{"formula": "Ti2W3", "sg": "Fmmm", "case": "-0.75% biaxial strain in the (010) plane", "xc": "DFT-r2SCAN", "volume [Å³ per atom]": 15.9}
{"formula": "rock-salt magnesium sulfide", "sg": "Fm-3m, #225", "case": "applied [001]–[110] shear of +1.8%", "xc": "DFT-r2SCAN", "mean electronic relative permittivity": 4.899, "long-wavelength refractive index (mean over directions)": 2.213, "expt.": "unstrained MgS (B1, Fm-3m): refractive index 2.271 (at 589 nm); unstrained MgS (rock-salt, Fm-3m): electronic permittivity 5.11"}
{"formula": "PtSnTa2Se8", "sg": "P3m1, #156", "xc": "DFT (LDA)", "remark": "doubtful: it includes the strain energy of another functional's geometry", "formation energy [eV per atom]": -0.53}
{"formula": "MgZnSSe", "sg": "P3m1, #156", "xc": "HSE06@PBE", "computed band gap [eV]": 3.04}
{"formula": "LaAlO3", "sg": "P3m1", "xc": "DFT-PBE", "formation energy [eV per atom]": -2.77, "expt.": "LaAlO3 (perovskite, R-3c): formation enthalpy -1801.6 kJ/mol (298 K)"}
{"formula": "niobium arsenide (NbAs)", "sg": "P-6m2, #187", "xc": "PBE+D3(BJ)-ATM", "bulk modulus [GPa]": 172, "expt.": "NbAs (tetragonal, I41md): bulk modulus 180 GPa (high-pressure XRD)"}
{"formula": "lanthanum nitride (LaN)", "sg": "P63mc, #186", "case": "at the lattice parameters of AcN", "xc": "DFT-HSE06", "computed smallest direct gap [eV]": 2.685}
{"formula": "chromium niobate (CrNbO4)", "sg": "Cmmm, #65", "xc": "DFT-PBE", "density of states within about 0.2 eV of the Fermi level [states/eV per atom]": 0.148, "spin polarisation near the Fermi level [%]": 91.65, "largest spin moment on one atom [μB]": 2.941}
{"formula": "YAgOS", "sg": "R3m, #160", "xc": "SevenNet-0 (machine-learned potential)", "shear modulus (Hill average) [GPa]": 18.07, "Young's modulus (Hill average) [GPa]": 50.05, "elastic constant C11 [GPa]": 137.3, "elastic constant C12 [GPa]": 72.11, "elastic constant C13 [GPa]": 53.97, "elastic constant C33 [GPa]": 71.24}
{"formula": "rock-salt tin carbide", "xc": "DFT-PBEsol", "volume [Å³ per atom]": 13.3}
{"formula": "Na2Zn2O3", "sg": "P21/c, #14", "xc": "HSE06@PBE", "computed band gap [eV]": 2.80}
{"formula": "HgZnS2", "sg": "P3m1, #156", "xc": "DFT-HSE06", "computed band gap [eV]": 1.37}
{"formula": "CuCoAl2", "sg": "I4/mmm, #139", "xc": "DFT-PBEsol", "density of states within about 0.2 eV of the Fermi level [states/eV per atom]": 0.481}
{"formula": "bct tin", "sg": "I4/mmm, #139", "case": "ε_biax = +2.4% in the (110) plane", "xc": "DFT-PBEsol", "volume [Å³ per atom]": 26.9, "expt.": "unstrained Sn (I4/mmm): volume 29.51 Å³/atom (diffraction)"}
{"formula": "TiIrSi2", "sg": "P4/mmm, #123", "xc": "MACE-MPA-0 (machine-learned potential)", "remark": "doubtful: it relaxed to a cell whose proportions differ from the given one's by over 8%", "formation energy [eV per atom]": -0.56}
{"formula": "TaSbS5", "sg": "I4mm, #107", "xc": "DFT-PBE", "volume [Å³ per atom]": 35.4}
{"formula": "Mo2SSe3", "sg": "Pmn21, #31", "case": "ε_biax = -2.4% in the (001) plane", "xc": "MACE-MPA-0+D3(BJ) (machine-learned potential)", "volume [Å³ per atom]": 19.0}
{"formula": "GaAl2As3", "sg": "I-4m2, #119", "case": "ε_biax = +2% in the (001) plane", "xc": "DFT-r2SCAN", "computed band gap [eV]": 1.28}
{"formula": "indium phosphide (InP)", "xc": "DFT (LDA)", "computed band gap [eV]": 0.56, "expt.": "band gap 1.35 eV (sphalerite, at Γ)"}
{"formula": "GeSi5N8", "sg": "I-4", "case": "+0.8% biaxial strain in the (001) plane", "xc": "GFN1-xTB (tight binding)", "computed smallest direct gap [eV]": 3.804}
{"formula": "Sn3SSe2", "sg": "Immm, #71", "case": "at the lattice parameters of Pb3SSe2", "xc": "DFT (LDA)", "computed band gap [eV]": 0.00}
{"formula": "SnSi5Ge6", "sg": "Pm", "case": "+0.8% uniaxial strain along [100]", "xc": "GFN1-xTB (tight binding)", "energy relative to the unstrained cell [meV/atom]": 0.447, "uniaxial stress, positive in tension [GPa]": 0.758}
{"formula": "TaMo3S5Se3", "sg": "P3m1, #156", "case": "ε_biax = +2% in the (0001) plane", "xc": "DFT (LDA)", "remark": "doubtful", "largest spin moment on one atom [μB]": 0.009}
{"formula": "Bi2Te3", "sg": "R-3m", "case": "-1.6% biaxial strain in the (0001) plane", "xc": "PET-OMAD-S+D3(BJ) (machine-learned potential)", "volume [Å³ per atom]": 31.1, "expt.": "unstrained Bi2Te3 (R-3m): volume 33.95 Å³/atom (diffraction)"}
{"formula": "TiMo2NiSi4", "sg": "Pm, #6", "xc": "DFT-PBE", "formation energy [eV per atom]": -0.37}
{"formula": "NaFe4Sb12 skutterudite", "case": "ε_biax = +3% in the (001) plane", "xc": "DFT-PBE", "net magnetic moment [μB per atom]": 0.18}
{"formula": "RhNi", "sg": "R-3m, #166", "xc": "DFT (LDA)", "net magnetic moment [μB per atom]": 0.09}
{"formula": "CsAuBr2Cl", "sg": "Cm, #8", "case": "ε_biax = +1% in the (100) plane", "xc": "PET-OMat-S+D3(BJ) (machine-learned potential)", "volume [Å³ per atom]": 33.3}
{"formula": "PbSrHfSnO6", "sg": "Pmmm, #47", "case": "under 12 GPa", "xc": "MACE-MPA-0 (machine-learned potential)", "volume [Å³ per atom]": 13.2}
{"formula": "silicon ditelluride (SiTe2)", "sg": "I-42d, #122", "xc": "GW (G0W0 from PBE)", "computed band gap [eV]": 1.46}
{"formula": "FeAl2O4F", "sg": "P1, #1", "xc": "PBE+U", "net magnetic moment [μB per atom]": 0.21}
{"formula": "germanium monosulfide (GeS)", "case": "2D sheet", "xc": "WC", "computed smallest direct gap [eV]": 1.367}